Simulation summary

| Crystal | Space group | System | Functional | Remark | Result | measured |
|---|---|---|---|---|---|---|
| Fe5Ir | C2/m | - | r2SCAN meta-GGA | - | DOS near E_F (about ±0.2 eV) 0.509 states/eV per atom; spin polarization ratio near the Fermi energy -20.32 %; max. atomic spin moment m_s 2.949 μB | - |
| Fe₂CoSn | F4̄3m, #216 | - | r2SCAN meta-GGA | - | average volume per atom 13.3 Å³/atom | - |
| BeZn₃Se₂Te₂ | Pmm2, #25 | - | PBEsol+D3 | - | calculated lowest direct band-gap energy E_dir 1.307 eV | - |
| Hf₃TaC₂N₂ | P4/mmm, #123 | - | DFT-LDA | - | average volume per atom 11.3 Å³/atom | - |
| CsK₂I₃ | P3̄m1, #164 | - | r2SCAN meta-GGA | - | density 3.341 g cm⁻³; ⟨d_NN⟩ 3.619 Å; cell length a 5.155 Å; c 12.78 Å; mean I-site bond distance (CN = 6) 3.664 Å | - |
| ordered LiIn₀.₅Al₀.₅Se₀.₅S₁.₅ | P1, #1 | biaxially strained by -1.6% in the (001) plane | r2SCAN meta-GGA | - | average volume per atom 21.8 Å³/atom | - |
| ordered In₀.₄Al₀.₆Sb | R3̄m, #166 | - | MACE-MPA-0 (machine-learned potential) | - | elastic modulus C44 31.56 GPa; ν_H 0.312; isotropic aggregate V_P 3.521 km s⁻¹; speed of sound (shear waves, polycrystal) 1.841 km s⁻¹; θ_D^el 207.4 K | - |
| RhCu₂Ga | P4/mmm, #123 | +1% [110] uniaxial strain | HSE06 hybrid DFT | - | calculated VBM–CBM gap 0.00 eV | - |
| Al₂STe₂ | Imm2, #44 | - | PET-OMAD-S (machine-learned potential) | - | K_0 25 GPa | - |
| LaGaO₃ | P6₃/mmc, #194 | - | r2SCAN meta-GGA | - | density 6.015 g cm⁻³; ⟨d_NN⟩ 2.016 Å; cell length a 3.805 Å; c 11.30 Å; mean Ga-site bond distance (CN = 5) 2.047 Å | LaGaO3 (perovskite, Pnma): density = 7.208 g/cm³ (from unit-cell volume) |
| ordered In₂.₅Ga₀.₅Te₂ | C2/m, #12 | - | DFT-LDA | - | average volume per atom 28.1 Å³/atom | - |
| alpha-SnSe | Pnma, #62 | - | rVV10 | without LO-TO splitting | highest optical phonon frequency at Γ 173 cm^-1 | - |
| Si₅Sn | P3m1, #156 | - | GGA-PBEsol | - | lowest q = 0 optical phonon frequency ν_opt (minus sign if imaginary) 64.27 cm^-1 | - |
| Y2SSe2 | C2/m | - | DFT-LDA | - | formation energy per atom -2.05 eV/atom | - |
| Mg3Zn2O5 | Immm | at 4 GPa | r2SCAN meta-GGA | - | longest Zn–neighbour distance in the first coordination sphere 2.136 Å; change in cell volume -2.106 % | - |
| MoPdSe4 | P21/c | - | GGA-PBEsol | doubtful: the cell and its end members may not have kept one structure | E_mix (ref. PdSe₂ and MoSe₂, both Pbca) -93.36 meV/atom | - |
| chalcopyrite AgInTe₂ | - | - | DFT-LDA | - | formation energy per atom -0.21 eV/atom | formation enthalpy = -115 kJ/mol (at 298 K, by electromotive force measurements) |
| BaPbBiTaO₆ | Cm, #8 | - | r²SCAN+rVV10 | - | electron band mass 0.61 m0 | - |
| Ti₃InN₂ | P6₃/mmc, #194 | - | SevenNet-l3i5 (machine-learned potential) | - | K_0 175 GPa | - |
| Ba₂SnPbO₆ | Fm3̄m, #225 | - | DFT-LDA | - | K_0 137 GPa | - |
| W₄GaC₂As | P6̄m2, #187 | - | optB88-vdW | - | DOS near E_F (about ±0.2 eV) 0.565 states/eV per atom | - |
| Au3Sn2Pb | R32 | - | N12 | - | formation energy per atom -0.09 eV/atom | - |
| ordered Cs₂NaP₀.₅As₀.₅ | P6̄m2, #187 | - | r2SCAN meta-GGA | - | lowest q = 0 optical phonon frequency ν_opt (minus sign if imaginary) 30.48 cm^-1 | - |
| Zr₂CoAl₈ | P4/mmm, #123 | - | GGA-PBEsol | - | K_0 115 GPa | - |
| CuAl₃ | Pm3̄n, #223 | - | r2SCAN meta-GGA | - | average volume per atom 14.8 Å³/atom | - |
| MgZr₂C | R3m, #160 | fixed MgTi₂C cell | rSCAN | - | DOS near E_F (about ±0.2 eV) 0.688 states/eV per atom; mean magnitude of the group velocity on the Fermi surface 2.907 10⁵ m/s | - |
| Ca₆ZrS₈ | Fm3̄m, #225 | - | GGA-PBEsol | - | static relative permittivity 12.8 | - |
| Y₃CuZn₃Si₂ | P6̄2m, #189 | - | r2SCAN meta-GGA | - | ρ_ab (phonon-limited, 300 K) 56.76 uOhm cm; phonon-limited resistivity along the c axis at 300 K 23.85 uOhm cm; EPC constant λ 0.206; electron mean free path at 300 K 9.067 nm | - |
| Ti₃WAl₂ | P4/mmm, #123 | - | r²SCAN-L | - | DOS near E_F (about ±0.4 eV) 0.711 states/eV per atom | - |
| V4GaSnC2 | P-6m2 | - | r²SCAN+SOC | - | average volume per atom 12.5 Å³/atom | - |
| Sr₃Cr₂O₆ | I4/mmm, #139 | - | r²SCAN+rVV10 | - | average volume per atom 13.5 Å³/atom | - |
| MoWO₅ | Amm2, #38 | - | GGA-PBEsol | - | θ_D^el 528.0 K | - |